- scheelite-type calcium molybdate (space group I4₁/a), under uniaxial strain of -1.5% in the [110] direction: DFT-PBEsol strain energy 0.919 meV per atom, uniaxial stress (tension positive) -1.538 GPa
- Br₃Fr₄I (space group Cmmm): GAM mean electronic dielectric constant ε_∞ 2.712, long-wavelength index of refraction (isotropic average) 1.647
- CsNa4H5 (space group C2/m): r2SCAN+D3(BJ) mean electronic dielectric constant ε_∞ 2.880, long-wavelength index of refraction (isotropic average) 1.697
- KNaO₆Ta₂ (space group Fm-3m), (001) biaxial strain, ε = -1.5%: DFT-r2SCAN average volume per atom 12.2 Å³/atom
- Pb5Se4Te (space group R-3m), +2% biaxial strain in the (0001) plane, other dimensions held: DFT-r2SCAN strain energy 8.063 meV per atom, mean in-plane stress (negative in compression) 2.031 GPa
- B₂Se₆SnTi (space group R-3): DFT-PBEsol elastic constant C33 46.30 GPa, elastic constant C44 21.06 GPa, Poisson's ratio (Voigt–Reuss–Hill average) 0.305, longitudinal sound speed in the polycrystalline material 4.029 km/s, transverse sound velocity v_t of the polycrystalline aggregate 2.133 km/s, θ_D from the mean sound velocity 250.8 K
- CuMgNiZn (space group F-43m), pressurized to 10 GPa: DFT-PBEsol electronic DOS in a window of about ±0.2 eV centered on the Fermi energy 0.388 states/eV per atom, avg. Fermi velocity v_F 8.210 10⁵ m/s
- Hf3ScTi4As4 (space group I4mm): MACE-MPA-0 (machine-learned potential) bulk modulus B_0 146 GPa
- CoNiZn2 (space group I4/mmm): DFT-PBEsol average volume per atom 11.3 Å³/atom
- MgSSeZn (space group R3m), (10-10) biaxial strain, ε = -0.8%: optB86b-vdW+U strain energy 0.955 meV per atom, mean in-plane stress (negative in compression) -0.761 GPa
- orthorhombic BaSi2 (space group Pnma), +0.5% uniaxial strain along [001]: DFT-HSE06 computed minimum direct band gap 1.486 eV [experimental value: BaSi2 (Pnma): smallest direct gap = 1.39 eV (film, 500 nm, 295 K, direct absorption edge from photocurrent spectrum)]
- zinc-blende cadmium telluride (space group F-43m), (110) biaxial strain, ε = -2%: PET-OMAD-S+D3(BJ) (machine-learned potential) strain energy 5.358 meV per atom, mean in-plane stress (negative in compression) -1.315 GPa
- HgRuZr₂ (space group P4/mmm): DFT (LDA) lowest Γ-point phonon frequency excluding acoustic modes (imaginary reported as negative) 91.63 cm-1
- MgN₂Th (space group Pmmn): DFT-PBEsol average volume per atom 15.5 Å³/atom
- TaS2 (space group P-3m1), on the lattice of TaSe2: rev-vdW-DF2 lowest Γ-point phonon frequency excluding acoustic modes (imaginary reported as negative) 181.9 cm-1
- GaIn₃P₂Sb₂ (space group C2): DFT-HSE06 average volume per atom 28.4 Å³/atom